PdAgO2 (Pmmm, no. 47), +2% (001) biaxial strain; r²SCAN; lattice constant a 3.058 Å; unit-cell parameter b 3.422 Å; c lattice constant 5.319 Å; volumetric mass density 7.348 g/cm³; mean nearest-neighbour (NN) spacing 2.056 Å; shortest Pd–neighbor distance in the first coordination shell 2.015 Å
ScNi4Zn (F-43m); r²SCAN; lattice constant a 6.686 Å; volumetric mass density 7.669 g/cm³; mean nearest-neighbour (NN) spacing 2.489 Å
MgHg2Zn3S6 (P3m1), at 2 GPa; HSE06; lattice constant a 3.930 Å; c lattice constant 19.47 Å; volumetric mass density 5.190 g/cm³; mean nearest-neighbour (NN) spacing 2.379 Å; shortest S–neighbor distance in the first coordination shell 2.324 Å; distance from S to its farthest first-shell neighbor 2.507 Å
TeO2 (C2/c); rVV10; lattice constant a 7.193 Å; unit-cell parameter b 5.064 Å; c lattice constant 5.414 Å; volumetric mass density 5.487 g/cm³; mean nearest-neighbour (NN) spacing 1.963 Å; interaxial angle β in the conventional cell 101.6 deg; vs measured: TeO2 (P41212): density 5.9 g/cm³
AlB2-type MgB2 (P6/mmm); PBEsol; lattice constant a 3.061 Å; c lattice constant 3.505 Å; volumetric mass density 2.681 g/cm³; mean nearest-neighbour (NN) spacing 2.008 Å; mean Mg–neighbor distance (12 nearest neighbors) 2.489 Å; vs measured: a = 3.086, c = 3.522 Å (hexagonal), density 2.57 g/cm³ (hexagonal, 298 K)
Pt3Au2 (P-3m1, no. 164); r²SCAN; lattice constant a 2.794 Å; c lattice constant 11.93 Å; volumetric mass density 20.15 g/cm³; mean nearest-neighbour (NN) spacing 2.794 Å
TaAsO5 (P4/nmm, no. 129), uniaxial strain ∥ [110]: -1.2%; r²SCAN; lattice constant a 6.691 Å; c lattice constant 3.977 Å; volumetric mass density 6.267 g/cm³; mean lateral strain ε_lat 0.425 %
V5Pb (Cmmm, no. 65); PBEsol; lattice constant a 4.384 Å; unit-cell parameter b 12.47 Å; c lattice constant 3.189 Å; volumetric mass density 8.802 g/cm³; mean nearest-neighbour (NN) spacing 2.525 Å
α-cadmium diphosphide; r²SCAN; lattice constant a 9.935 Å; unit-cell parameter b 5.432 Å; c lattice constant 5.200 Å; volumetric mass density 4.127 g/cm³; mean nearest-neighbour (NN) spacing 2.299 Å; vs measured: a = 9.9, b = 5.408, c = 5.171 Å (diffraction, on the paper's own axes), density 4.18 g/cm³ (α, single crystal, X-ray)
AgCuPS4 (I-4, no. 82), -1.5% (001) biaxial strain; r²SCAN; lattice constant a 5.840 Å; c lattice constant 8.808 Å; volumetric mass density 3.655 g/cm³; mean nearest-neighbour (NN) spacing 2.146 Å; shortest Ag–neighbor distance in the first coordination shell 2.511 Å; distance from Ag to its farthest first-shell neighbor 2.511 Å
beta′-molybdic oxide, -1% (001) biaxial strain; PBEsol; lattice constant a 7.185 Å; unit-cell parameter b 7.571 Å; c lattice constant 10.63 Å; volumetric mass density 4.464 g/cm³; mean nearest-neighbour (NN) spacing 1.770 Å; shortest Mo–neighbor distance in the first coordination shell 1.727 Å; vs measured: MoO3 (P21/c): a = 7.425 Å (neutron powder diffraction, on the paper's own axes); unstrained MoO3 (Pnma): density 4.696 g/cm³ (299 K)
Cu3Nb2O8 (P-1, no. 2); r²SCAN (remark: not the ground state); lattice constant a 5.184 Å; unit-cell parameter b 5.468 Å; c lattice constant 6.038 Å; volumetric mass density 5.592 g/cm³; mean nearest-neighbour (NN) spacing 1.902 Å; vs measured: a = 5.183, b = 5.483, c = 6.012 Å (300 K, synchrotron powder XRD, on the paper's own axes)
Pt2Pd3Cu (P4/mmm, no. 123); r²SCAN; lattice constant a 2.765 Å; c lattice constant 11.34 Å; volumetric mass density 14.80 g/cm³; mean nearest-neighbour (NN) spacing 2.686 Å; mean Cu–neighbor distance (12 nearest neighbors) 2.660 Å
Ga3AlBP5 (R3m), -0.75% uniaxial strain along [11-20]; HSE06; lattice constant a 3.739 Å; c lattice constant 46.31 Å; volumetric mass density 3.588 g/cm³; mean nearest-neighbour (NN) spacing 2.239 Å; shortest Ga–neighbor distance in the first coordination shell 2.316 Å; distance from Ga to its farthest first-shell neighbor 2.359 Å
BaSrNF (R3m); HSE06; lattice constant a 3.800 Å; c lattice constant 20.05 Å; volumetric mass density 5.125 g/cm³; mean nearest-neighbour (NN) spacing 2.644 Å
TaMoRhPt (Pmmm); r²SCAN; lattice constant a 3.912 Å; unit-cell parameter b 3.919 Å; c lattice constant 3.993 Å; volumetric mass density 15.60 g/cm³; mean nearest-neighbour (NN) spacing 2.769 Å